Relaxed structures from a DFT study of Pd on Al's site in AlN (P63mc)

They can include metastable forms and reference structures, such as a clean host or a free molecule. Learned potentials proposed many of the starting structures, and made any amorphous part.

A periodic cell (Al31N32Pd, charge -3), relaxed in r2SCAN with forces of up to 0.11 eV/Å left:
64
Lattice="7.7677 2.6908 -4.9791 -1.5535 8.0724 -4.9791 7.7677 2.6908 4.9791" pbc="T T T"
N 7.787 9.831 -8.034
N 4.646 9.861 -8.044
Al 6.21 8.973 -7.456
Al 3.09 8.976 -7.447
N 7.741 6.514 -5.693
N 4.639 6.29 -5.56
N 3.122 8.971 -5.554
N 6.189 8.999 -5.571
N 9.36 8.96 -5.558
N 10.9 11.629 -5.558
Al 9.28 7.126 -4.977
Al -0.02 7.223 -4.973
Al 3.085 7.187 -4.975
Al 6.223 7.171 -4.991
Al 7.783 9.837 -5.002
Al 4.646 9.865 -4.962
Al 10.877 9.863 -4.966
Al 12.447 12.614 -4.978
Pd 7.975 4.383 -4.608
N 1.572 4.482 -3.089
N 4.642 4.488 -3.078
N 10.915 4.483 -3.053
N 3.11 7.173 -3.072
N 6.202 7.189 -3.078
N 9.319 7.19 -3.065
N 12.396 7.203 -3.091
N 7.763 9.83 -3.123
N 4.671 9.851 -3.086
N 10.862 9.873 -3.064
N 13.941 9.88 -3.093
Al 3.098 3.579 -2.491
Al 6.18 3.576 -2.454
Al 9.31 3.592 -2.517
Al 1.563 6.254 -2.467
Al 4.667 6.274 -2.492
Al 7.76 6.307 -2.458
Al 10.869 6.279 -2.477
Al 3.132 8.972 -2.468
Al 6.217 8.98 -2.49
Al 9.306 8.979 -2.469
Al 12.418 8.975 -2.475
N 7.724 4.505 -2.444
N 1.82 0.741 -0.799
N 13.771 6.184 -0.708
N 9.397 3.543 -0.566
N 3.097 3.588 -0.597
N 4.66 6.278 -0.594
N 10.837 6.284 -0.592
N 6.208 8.978 -0.596
N 9.327 8.954 -0.576
N 6.122 3.553 -0.534
N 7.751 6.373 -0.536
Al 7.761 4.487 -0.213
Al 3.052 1.788 0.007
Al 4.626 4.485 0.012
Al 10.906 4.484 -0.023
Al 6.196 7.204 0.01
Al 9.315 7.187 0.015
Al 12.437 7.168 -0.012
N 7.761 4.488 1.793
N 10.903 4.506 1.856
Al 9.318 3.589 2.402
Al 6.221 3.603 2.471
Al 7.758 6.266 2.466

A periodic cell (Al31N32Pd, charge -2, atomic moments summing to 0.9 μB), relaxed in r2SCAN with forces of up to 0.10 eV/Å left:
64
Lattice="7.7677 2.6908 -4.9791 -1.5535 8.0724 -4.9791 7.7677 2.6908 4.9791" pbc="T T T"
N 4.655 9.868 -8.051
N 7.776 9.853 -8.04
Al 3.106 8.977 -7.452
Al 6.209 8.977 -7.455
N 7.736 6.584 -5.665
N 4.642 6.288 -5.562
N 3.148 8.977 -5.559
N 6.19 9.014 -5.568
N 9.354 8.983 -5.562
N 10.877 11.623 -5.562
Al 0.007 7.16 -4.97
Al 3.088 7.185 -4.981
Al 6.198 7.202 -4.977
Al 9.301 7.164 -4.976
Al 7.777 9.844 -4.985
Al 4.66 9.884 -4.967
Al 10.875 9.864 -4.963
Al 12.424 12.577 -4.978
Pd 7.869 4.465 -4.915
N 1.564 4.484 -3.086
N 4.651 4.488 -3.07
N 10.89 4.481 -3.06
N 3.105 7.175 -3.079
N 6.205 7.182 -3.069
N 9.317 7.178 -3.07
N 12.399 7.195 -3.094
N 7.765 9.838 -3.1
N 4.665 9.856 -3.086
N 10.865 9.871 -3.061
N 13.948 9.881 -3.095
N 7.771 4.483 -2.763
Al -0.013 3.61 -2.486
Al 3.103 3.583 -2.488
Al 6.208 3.587 -2.47
Al 9.33 3.582 -2.463
Al 1.559 6.266 -2.473
Al 4.66 6.277 -2.491
Al 7.765 6.283 -2.469
Al 10.866 6.277 -2.475
Al 3.12 8.969 -2.474
Al 6.214 8.974 -2.487
Al 9.314 8.964 -2.473
Al 12.42 8.972 -2.478
N 1.852 0.715 -0.701
N 13.717 6.152 -0.685
N 3.107 3.59 -0.592
N 6.181 3.592 -0.554
N 4.654 6.281 -0.593
N 7.747 6.305 -0.553
N 10.828 6.274 -0.588
N 9.336 8.925 -0.581
N 6.21 8.967 -0.59
N 9.35 3.569 -0.549
Al 3.112 1.791 0.009
Al 4.641 4.493 0.002
Al 7.768 4.484 -0.031
Al 10.897 4.485 -0.006
Al 6.196 7.186 0.002
Al 9.309 7.163 0.011
Al 12.406 7.172 0
N 7.767 4.485 1.902
N 10.895 4.498 1.88
Al 6.19 3.586 2.496
Al 9.346 3.57 2.475
